Calculated properties

We ran CHGNet 0.3.0 (machine-learned potential) on tetragonal LiBi(110) in P4/mmm (d_slab = 18.8 Å) and found that its surface energy γ is 0.1 J m-2.

When monoclinic CoPdSi2 in P21 is calculated with PBE (remark: doubtful: it includes the strain energy of another functional's geometry), the formation enthalpy is -0.4 eV atom⁻¹.

We ran optB88-vdW on a neutral Se vacancy defect (next to 3 Ta) in hexagonal TaTiSe4 in P-6m2 (cell size N_atoms = 24) and found that its electronic density of states near the Fermi level (within about 0.4 eV) is 0.445 states/eV per atom.

We ran SevenNet-0 (machine-learned potential) on orthorhombic PtNiGeSi in Pmn21 and found that its lowest zone-centre optic mode frequency (negative when imaginary) is 52.19 cm⁻¹.

When a neutral Na vacancy defect in rhombohedral NaCrSSe in R3m (cell size N_atoms = 28) is calculated with PBEsol, the total magnetization of the cell is 20 μ_B and the maximum atom-resolved spin moment is 3.302 μ_B.

We ran HSEsol on trigonal Cd2HgSeTe2(11-20) in P3m1 (d_slab = 4.5 Å) and found that its calculated band gap is 2.4 eV.

We ran PBE on F substituting for O in HfO2 in P42/nmc (under -3% of biaxial strain in the (001) plane, 6.25% F) (remark: doubtful: the moment doesn't fit the electron count, so bands are partly filled on this k-mesh) and found that its total magnetization of the cell is 0.627 μ_B and its maximum atom-resolved spin moment is 0.046 μ_B.

We ran PBEsol on P incorporated on the S sublattice in orthorhombic CdZnSSe in Pmm2 (1 of 8 replaced) and found that its calculated width of the largest electronic gap close to E_F is 0.901 eV and its calculated energy separation between the highest filled and lowest empty states is 0.000 eV. Measurements on Cd0.5Zn0.5S0.5Se0.5 (wurtzite, P63mc) find a band gap of 2.45 eV (film, 300 K, optical transmission).

We ran PBE+D3(BJ) on a sheet of Sb4SeTe5 in P2/m (1 layer) and found that its CBM effective mass is 0.10 m0.

When a neutral interstitial B atom in rhombohedral TaNbCN in R3m (cell size N_atoms = 28) is calculated with LDA, the electronic density of states near the Fermi level (within about 0.4 eV) is 0.312 states/eV per atom.

When the (100) surface of ZrTi4N5 in C2/m (17.5 Å film) is calculated with PBEsol, the vacuum work function is 3.8 eV.

When a neutral O interstitial in marcasite FeTe2 in Pnnm (24-atom cell) is calculated with r²SCAN, the displacement d_max of the most displaced host atom is 0.533 Å.